DFT results

When BaLuAgS2Te [Cmcm] is calculated with r²SCAN, the electron band mass is 0.70 mₑ.
When CuGaSi2O6 [R3] (at 5 GPa) is calculated with GLLB-SC, the electron band mass is 0.40 mₑ.
We ran AM05 on Pb3Ti2SnO9 [Cm, #8] (-4.5% uniaxial strain along [001]) and found that its electron band mass is 1.33 mₑ.
When SnC2N2Se2 [P-1] is calculated with rev-vdW-DF2, the electron band mass is 1.18 mₑ.
When C18H10Cl2O2S2 [P-1, #2] (at 4.5 GPa) is calculated with r2SCAN+D3(BJ) (remark: doubtful), the electron band mass is 4.24 mₑ.
We ran r²SCAN on brownmillerite-type C2A (at 8 GPa) and found that its electron band mass is 0.52 mₑ.
We ran PBEsol on GaAl4As2Sb3 [I-4m2, #119] (-1% biaxial strain in the (001) plane) and found that its electron band mass is 0.18 mₑ.
We ran r2SCAN+rVV10 on CaBr2 [R-3m] and found that its electron band mass is 0.82 mₑ.
When C6H10ClNPbS2 [P-1, #2] is calculated with r2SCAN+D3(BJ), the electron band mass is 1.82 mₑ.
We ran r²SCAN on lithium thioantimonate(III) (Li3SbS3) [R-3, #148] (+2% biaxial strain in the (0001) plane, other dimensions held) and found that its electron band mass is 1.01 mₑ.
When Ba2Pd2TeSeO12 [C2, #5] is calculated with PBEsol, the electron band mass is 1.42 mₑ.
When Zr4Rh4SbAs3 [P-43m, #215] (-0.75% uniaxial strain along [001]) is calculated with OFR2 (remark: doubtful), the electron band mass is 0.35 mₑ.
We ran r²SCAN on Pb4Sn3S6Se [Cm, #8] and found that its electron band mass is 0.22 mₑ.
When NaBrF2 [R-3m, #166] is calculated with GLLB-SC (remark: doubtful: the differences between the cells may be largely numerical noise or rounding), the electron band mass is 1.16 mₑ.
When cesium hexafluorobromate(V) (CsBrF6) [R-3m, #166] (+1.5% uniaxial strain along [0001]) is calculated with HSE06 (remark: doubtful), the electron band mass is 2.44 mₑ.
We ran LDA on sodium zinc arsenate (NaZnAsO4) [I-4, #82] and found that its electron band mass is 0.42 mₑ.
We ran vdW-DF-cx on KBa2O6I [R-3] (+1.6% uniaxial strain along [11-20], other dimensions held) and found that its electron band mass is 0.58 mₑ.
When InGaP2 [P3m1] (-0.75% biaxial strain in the (0001) plane) is calculated with PBEsol, the electron band mass is 0.09 mₑ. As measured, InGaP2 (alloy, F-43m) has an electron mass of 0.092 m_e (film, optically detected cyclotron resonance).
We ran r²SCAN on Pb3ZnS4 [Pmn21, #31] and found that its electron band mass is 0.40 mₑ.
We ran r2SCAN+D3(BJ) on C38H22 [P21/c, #14] (remark: doubtful: the cell isn't fully relaxed) and found that its electron band mass is 3.27 mₑ.
We ran LDA on Mg3MnO4 [Pmmm, #47] and found that its electron band mass is 2.11 mₑ.
We ran r²SCAN on Ba5Hf4O13 [I4/mmm, #139] (-2% uniaxial strain along [001]) and found that its electron band mass is 0.51 mₑ.
We ran TPSS on 15R-zinc monosulfide (+1.5% biaxial strain in the (0001) plane) and found that its electron band mass is 0.18 mₑ. When unstrained ZnS (phase not stated) is measured, the electron mass is 0.28 m_e (300 K).
When Mg4ZnSe5 [R-3m, #166] is calculated with BEEF-vdW, the electron band mass is 0.29 mₑ.
We ran r2SCAN+rVV10 on YInGaN3 [Imm2, #44] and found that its electron band mass is 0.13 mₑ.
We ran HSE06 on CdMg7S6Se2 [P3m1] (+3% biaxial strain in the (0001) plane, other dimensions held) and found that its electron band mass is 0.27 mₑ.
We ran rVV10 on C6H4Br2S [P21/c] (at 1 GPa) (remark: doubtful) and found that its electron band mass is 7.92 mₑ.
We ran r2SCAN+D3(BJ) on C14H12O8S4 [P-1, #2] (at 4.5 GPa) (remark: doubtful) and found that its electron band mass is 4.00 mₑ.
We ran HSE06+D3(BJ) on CClN [I4mm, #107] (remark: doubtful) and found that its electron band mass is 1.00 mₑ.
We ran PBEsol on In2Al3P4Sb [Cm, #8] and found that its electron band mass is 0.33 mₑ.
When C6H16O14 [P-1] (at 2 GPa) is calculated with rVV10, the electron band mass is 0.67 mₑ.
When HfW2S8 [P-3m1, #164] is calculated with AK13 (remark: doubtful), the electron band mass is 0.77 mₑ.